First-principles data

We ran r²SCAN on calcium magnesium lead germanide (Ca₂MgPbGe₂) (space group P4̄m2) (remark: doubtful) and found that its density of states within about 0.2 eV of the Fermi level is 0.167 states/eV per atom.
When a free-standing 2D crystal of HgSbSeS₂ (+3.2% biaxial strain in its plane) is calculated with PBE+D3(BJ), the calculated band gap is 1.2 eV.
We ran PET-OMat-S (machine-learned potential) on ordered Sc₀.₅In₀.₅N (space group P6̄m2) (+1.2% uniaxial strain along [0001]) and found that its volume is 14 Å³ per atom.
When TlVOF₄ (space group P2₁/c) is calculated with PBE+U, the largest spin moment on one atom is 0.000 μB.
We ran PBE+U on SrV3O6 (space group R3m) and found that its largest spin moment on one atom is 1.720 μB.
We ran GW (G0W0 from PBEsol) on cubic antiperovskite Na₃OCl (+2% biaxial strain in the (111) plane) and found that its calculated smallest direct gap is 3.963 eV.
We ran GGA-PBEsol on W₃Co₃SnGeSi₂ (space group Pm) and found that its mean distance from the W site to its first shell of neighbours is 2.704 Å.
As measured, LiTaO3 (R3c) has a volume of 10.56 Å³/atom (diffraction). We ran GGA-PBE on LiTaO3 (space group Cmcm) and found that its volume is 14 Å³ per atom.
When cubic NiO (+2.4% biaxial strain in the (001) plane, other dimensions held) is calculated with PBE+U (remark: not the ground state; doubtful), the magnetic moment is 1.0 μB per atom.
We ran PET-MAD-S 1.6 (machine-learned potential) on scandium gallium yttrium nitride (Sc₂GaY₂N₅) (space group I4/mmm) (+1% uniaxial strain along [100], other dimensions held) and found that its energy relative to the unstrained cell is 1.234 meV/atom and its uniaxial stress, positive in tension is 3.107 GPa.
We ran DFT-LDA on tin zinc oxide (Sn₃ZnO₄) (space group R3m) (at 2 GPa) and found that its volume is 16 Å³ per atom.
When magnesium cadmium mercury selenide (Mg₃Cd₄HgSe₈) (space group Pm) (+1% biaxial strain in the (010) plane) is calculated with DFT-LDA, the volume is 27 Å³ per atom.